TiS2I2 in C2/m, #12, 2D sheet, 1 layer / rVV10 / E_vac − E_CBM 5.16 eV
ZrCuP2 in P4/nmm, #129, (100) surface plane, 3.6 Å film / r2SCAN / mean NN distance 2.362 Å / slab thickness between the outermost nuclei 2.346 Å / shortest nearest-neighbor distance 2.282 Å
SnNa4Se4 in P-42_1c, #114, (001) surface plane, 10.9 Å film / PBEsol / E_vac − E_CBM 3.96 eV
Sr2RbCsSb2 in P4mm, #99 / HSE06 / direction-averaged hole mass m_h (harmonic mean) 0.822 m_e / polycrystalline shear modulus in the Voigt-Reuss-Hill approximation 6.81 GPa / VRH Young's modulus 17.90 GPa / energy relative to the composition-weighted average of RbSrSb and CsSrSb in their P4/nmm forms 1.966 meV/atom / isotropic Poisson ratio (VRH) 0.314 / polycrystalline longitudinal sound velocity 2.596 km s⁻¹
Sc2Pt4ZnSi3 in P-4m2 / HSE06 / density of electronic states g(E) within roughly 0.4 eV on either side of the Fermi level 0.418 states/eV per atom
Nb4Ru4C3N in I4mm / GAM / density of electronic states g(E) within roughly 0.4 eV on either side of the Fermi level 0.659 states/eV per atom
CaNi4Ge6 in I-42m, (001) surface, 13.1 Å film / r2SCAN / surface formation energy 0.68 J m-2
Ga3Nb3Ti7Sb3 in P-62m, #189 / r2SCAN (remark: doubtful: the average over energy may be far from the value at the Fermi level itself, and can even change the other way) / density of electronic states g(E) within roughly 0.4 eV on either side of the Fermi level 0.783 states/eV per atom
AgC4NH3I in P-1, #2 / HSE06+D3(BJ) / computed maximum gap around the Fermi energy 2.607 eV / computed energy of the lowest unoccupied state relative to the highest occupied state 2.607 eV [lab value: optical gap = 2.92 eV (powder, diffuse reflectance)]
SnGaNi in F-43m, #216, germanium at the gallium position (Ge_Ga), 1 in 8 / LDA / density of electronic states g(E) within roughly 0.4 eV on either side of the Fermi level 0.364 states/eV per atom
theta-aluminium oxide, molybdenum at the aluminum position (Mo_Al) (6-fold site), 1 in 12 / r2SCAN+rVV10 (remark: doubtful: it includes the strain energy of another functional's geometry) / energy of substitution 4.81 eV
In2PAs in Pm, neutral As vacancy (site 1 of 3), 24-atom cell, from the pure elements / PET-OMat-S (machine-learned potential) / E_f 2.14 eV
ZnMg2BN3 in P6_3/mmc, #194 / PBEsol / ΔE_f -0.74 eV/atom
Al6Co5Ru in Cmmm, #65, (010) surface plane, 18.1 Å film / BEEF-vdW / computed E_gap 0.00 eV
Al6Cu2CoRu in P3m1, #156, neutral vacancy on the aluminum sublattice (V_Al) (site 4 of 6), 40-atom cell / r2SCAN / average outward breathing displacement of the defect's nearest neighbours 0.000 Å / greatest distance moved by any host atom 0.124 Å
Au2Nb in P6/mmm, #191, manganese at the niobium position (Mn_Nb), 1 in 9 / OFR2 (remark: doubtful: it includes the strain energy of another functional's geometry) / energy of substitution 0.85 eV
ScHfN in P3m1, (11-20) surface, 8.0 Å film / PET-MAD-S 1.6 (machine-learned potential) / surface formation energy 2.00 J m-2
CoNi5 in P-6m2, (11-20) surface, 4.9 Å film / HSE06 / computed E_gap 0.00 eV
Mo7V2 in P-3m1, #164, neutral vacancy on the vanadium sublattice (v_V), 36-atom cell, Mo-rich / PET-OMat-S (machine-learned potential) / E_f 3.18 eV
GaPdNb6 in Pm-3, #200, neutral interstitial carbon (C_i), 32-atom cell / r2SCAN / greatest distance moved by any host atom 0.432 Å
Nb6CP2 in C2/m, #12, (110) surface plane, 6.3 Å film / HSEsol (remark: doubtful: it includes the strain energy of another functional's geometry) / surface formation energy 3.03 J m-2
ordered InP0.5Sb0.5 in C2, #5, (100) surface plane, 4.4 Å film / HSE06 / mean NN distance 2.571 Å / slab thickness between the outermost nuclei 3.152 Å / shortest nearest-neighbor distance 2.487 Å
Al4Pt2Ru in R-3m, #166, silver at the platinum position (Ag_Pt), 1 in 8 / HSE06 (remark: doubtful) / density of electronic states g(E) within roughly 0.4 eV on either side of the Fermi level 0.177 states/eV per atom
Tl3FrI4 in Cmmm, #65, neutral antisite thallium on the iodine sublattice (Tl_I) (next to 1 Fr and 5 Tl), 32-atom cell, from the pure elements / BEEF-vdW (remark: doubtful: it includes the strain energy of another functional's geometry) / E_f 3.56 eV
Ti2ZrHfS8 in P2/m, #10 / LDA / computed E_gap 0.17 eV
iron disilicide in Cmce, #64, gold at the iron position (Au_Fe) (site 2 of 2), 1 in 8 / TASK / total spin magnetic moment of the cell 3.001 μB / maximum spin magnetic moment on a single atom 0.947 μB
BiHgRbBr6 in P312, #149 / r2SCAN / ΔE_f -1.12 eV/atom
Al4Pt2Ti in R-3m, #166 / LDA / net spin moment 0.07 μB per atom
Mg4KSb3 in P4/mmm, #123, neutral antisite antimony on the magnesium sublattice (Sb_Mg), 32-atom cell, from the pure elements / PET-OMat-S (machine-learned potential) / E_f 1.77 eV
CoMnTiGe in F-43m, #216, antimony at the germanium position (Sb_Ge), 1 in 8 / HSE06 / computed maximum gap around the Fermi energy 1.065 eV / computed energy of the lowest unoccupied state relative to the highest occupied state 0.000 eV
Ni3RhRu in Cm, #8 / PBEsol / density of electronic states g(E) within roughly 0.4 eV on either side of the Fermi level 1.460 states/eV per atom
Zr2Ti3N5 in Immm, neutral Ti vacancy (site 1 of 2), 50-atom cell / r2SCAN / average outward breathing displacement of the defect's nearest neighbours 0.138 Å / greatest distance moved by any host atom 0.155 Å